DFT results

With MS0, we obtain for the Cu₄S₄Zr (001) surface (I4̄2m) (slab thickness = 10.7 Å) an ionisation energy of 5.86 eV. Calculations on the SeSn (100) surface (I4/m) (slab thickness = 11.4 Å) with DFT (r2SCAN) yield an ionisation energy of 5.25 eV. In the lab, SeSn (orthorhombic (GeS-type, Pnma)) shows an ionisation energy of 4.92 eV ((100) face, XPS secondary cut-off). With DFT (PBEsol), we obtain for a vanadium-on-titanium substitution in a sheet of Br₂Ti (25% V doping) (remark: doubtful: the cell's symmetry or starting geometry may have kept it from a lower structure) an ionisation energy of 4.06 eV. With DFT (r2SCAN), we obtain for the Al₃As₃InSb (112̄0) surface (R3m) (slab thickness = 8.4 Å) an ionisation energy of 5.31 eV.